Simulation summary

When Ag5SbS4 [Cmc21] is calculated with DFT (PBEsol), the volume is 20.0 Å³/atom. Experiment gives it a volume of 20.80 Å³/atom (diffraction).
When β-gallium sesquioxide is calculated with r²SCAN+D3 (remark: of the electrons alone, at long wavelengths), the refractive index is 1.94 and the birefringence is 0.0321. Measurements on it find a refractive index of 1.95 (β, at 800 nm, approximate, anisotropy very small).
We ran hybrid DFT (HSE06) on antifluorite dimagnesium stannide [Fm-3m] (remark: of the electrons alone, at long wavelengths) and found that its refractive index is 3.96 and its birefringence is 0.000. In the lab, it shows a refractive index of 4.2 (at 550 nm, approximate value).
We ran r²SCAN0 on half-Heusler DyNiSb and found that its lattice constant a is 6.282 Å. In the lab, DyNiSb (F-43m) shows a = 6.298 Å (powder).
When K4Nb6O17 (tetrapotassium hexaniobate) [Pna21] is calculated with BLYP, the highest phonon at Γ with LO-TO splitting is 884 cm⁻¹.
When CsTmCdTe3 [Cmcm] is calculated with RPBE, the volume is 41.4 Å³/atom. When CsTmCdTe3 (Cmcm) is measured, the volume is 36.54 Å³/atom (293 K, diffraction).
We ran PET-MAD (a learned potential that was trained on r²SCAN), at its own relaxed structure and not DFT's on α-tin(II) oxide [P4/nmm] and found that its formation energy is -1.36 eV/atom. In the lab, it shows a formation enthalpy of -285.8 kJ/mol (romarchite).
When B20 cobalt monosilicide [P213] is calculated with B3LYP, the volume is 10.8 Å³/atom.
We ran revPBE on cubic pyrochlore silver metaantimonate and found that its formation energy is -0.82 eV/atom.
We ran HSEsol on AlB2-type scandium diboride [P6/mmm] and found that its elastic constant C33 is 420 GPa, its elastic constant C44 is 205 GPa and its elastic constant C66 is 250 GPa.
When c-diindium trioxide is calculated with rev-vdW-DF2, the computed band gap is 0.99 eV. In experiments on it, the band gap is 2.6 eV (298 K, indirect).
We ran vdW-DF3-opt2 on LiN3 (lithium azide) [C2/m] and found that its volume is 10.6 Å³/atom.
When tetragonal barium dicarbide is calculated with B3LYP, the formation energy is -0.19 eV/atom. Experiment gives it a formation enthalpy of -18 kcal/mol (298 K).
We ran AM05 on alpha-CsCl [Pm-3m] and found that its elastic constant C33 is 32.7 GPa, its elastic constant C44 is 5.3 GPa and its elastic constant C66 is 5.3 GPa. When it is measured, the C44 is 8.07 GPa.
When CaMg2Bi2 [P-3m1] is calculated with BLYP, the volume is 32.0 Å³/atom. In experiments on it, the volume is 29.76 Å³/atom (diffraction).
We ran revPBE on PbBrF [P4/nmm] (remark: it relaxed far from the starting structure) and found that its formation energy is -1.61 eV/atom.
We ran PBE0 on GdAg2 [I4/mmm] and found that its volume is 22.2 Å³/atom. In experiments on GdAg2 (I4/mmm), the volume is 21.84 Å³/atom (diffraction).
When beta-nickel monoaluminide is calculated with revPBE, the lattice constant a is 2.910 Å. When NiAl (Pm-3m) is measured, a = 2.887 Å (B2 (CsCl type), stoichiometric).
We ran HSE06+D3 on La2S3 (dilanthanum trisulfide) [Pnma] and found that its volume is 23.9 Å³/atom. Experimentally, it has a volume of 25.78 Å³/atom (diffraction).
When AlB2-type chromium diboride [P6/mmm] is calculated with r²SCAN+D3, the isotropic shear modulus is 207 GPa, the isotropic Young's modulus is 480 GPa, the isotropic Poisson's ratio is 0.161, the elastic constant C11 is 636 GPa, the elastic constant C12 is 93.2 GPa and the elastic constant C13 is 73.4 GPa. When CrB2 (P6/mmm) is measured, the shear modulus is 175 GPa (single crystal, 300 K, rectangular parallelepiped resonance), the Young's modulus is 422.5 GPa (single crystal, 300 K, rectangular parallelepiped resonance), the Poisson's ratio is 0.207 (300 K, Hill average of measured elastic constants), the C11 is 583.7 GPa (single crystal, 300 K, rectangular parallelepiped resonance), the C12 is 117.3 GPa (single crystal, 300 K, rectangular parallelepiped resonance) and the C13 is 119.7 GPa (single crystal, 300 K, rectangular parallelepiped resonance).
When In2Te3 (indium sesquitelluride) [Imm2] (at the r2SCAN+rVV10 geometry) is calculated with CAM-B3LYP, the computed least direct gap is 3.33 eV. Experiment gives In2Te3 (F-43m) a smallest direct gap of 1.14 eV (298 K).
We ran DFT (PBEsol) on AgCd2GaS4 [Pmn21] and found that its volume is 22.8 Å³/atom. When it is measured, the volume is 23.30 Å³/atom (293 K, diffraction).
When zinc-blende cadmium(II) selenide [F-43m] is calculated with hybrid DFT (HSE06), the formation energy is -0.76 eV/atom. When CdSe (P63mc) is measured, the formation enthalpy is -32.6 kcal/mol (300 K).
We ran PBE+D3 on AgBiP2Se6 [R-3] and found that its lattice constant a is 6.637 Å and its lattice constant c is 38.954 Å. Measurements on AgBiP2Se6 (R-3) find a = 6.652, c = 39.615 Å (single crystal, 298 K, single-crystal X-ray diffraction).
We ran DFT (r2SCAN) on Sb2O5 (antimonic oxide) [C2/c] and found that its computed band gap is 1.30 eV. As measured, Sb2O5 (phase not stated) has a band gap of 3.0 eV (anodic passive film on the metal).
When Li2EuGeS4 [I-42m] is calculated with optB88-vdW, the net magnetic moment is 0.87 μB/atom.
We ran BLYP on Ba3NiTa2O9 [P-3m1] and found that its spin moment of Ni is 1.60 μB.
We ran revPBE on SeCl4 (selenium(IV) chloride) [C2/c] (remark: it relaxed far from the starting structure) and found that its lattice constant a is 20.425 Å, its lattice constant b is 11.198 Å, its lattice constant c is 20.422 Å and its cell angle β is 119.90 degrees.
We ran BEEF-vdW on CsCl-type TlBr [Pm-3m] and found that its elastic constant C33 is 32.3 GPa, its elastic constant C44 is 5.1 GPa and its elastic constant C66 is 5.1 GPa. Measurements on it find a C44 of 7.57 GPa (cubic, single crystal, 298 K).
We ran revPBE+D3 on BiCu3S3 [P212121] (remark: it relaxed far from the starting structure) and found that its formation energy is -0.21 eV/atom. Experiment gives BiCu3S3 (P212121) a formation enthalpy of -209.9 kJ/mol (298 K, EMF).
When orthorhombic lanthanum gallium oxide (with r2SCAN cell and atomic positions) is calculated with r²SCAN with spin-orbit coupling, the computed band gap is 4.39 eV. Experiment gives LaGaO3 (Pnma) a band gap of 4.4 eV.
We ran B3LYP on Co3O4 [Fd-3m] (remark: the highest polar mode's) and found that its TO phonon at Γ is 655 cm⁻¹.